Task: estimate the derived from a Pourbaix diagram (r2SCAN, with tabulated energies of ions and oxides) result for NiTeSe (space group No. 12).
Answer: largest thermodynamic driving force for aqueous decomposition at pH 0 over the −0.2 to 0.2 V potential window, normalized per Ni atom 0.50 eV